Computed values

- rhombohedral Ag1 Fe1 O2 (space group R-3m), +1.5% uniaxial strain along [1-100]: DFT-PBEsol calculated band gap 0.00 eV [measured: unstrained Ag1 Fe1 O2 (3-layer polytype, R-3m): optical gap = 1.82 eV (powder, diffuse reflectance)]
- tetragonal Cd1 I2 (space group P4_2/nmc), on the lattice of HgI2: r²SCAN+D3(BJ) hole conductivity effective mass (directional harmonic mean) 0.744 m_0, Voigt–Reuss–Hill shear modulus 6.00 GPa, VRH Young's modulus 15.76 GPa, elastic stiffness constant C11 31.80 GPa, elastic stiffness constant C12 4.34 GPa [measured: unstrained Cd1 I2 (Cd1 I2 type, P-3m1): shear modulus = 8.51 GPa (298 K, Hill average from single-crystal constants, Brillouin scattering)]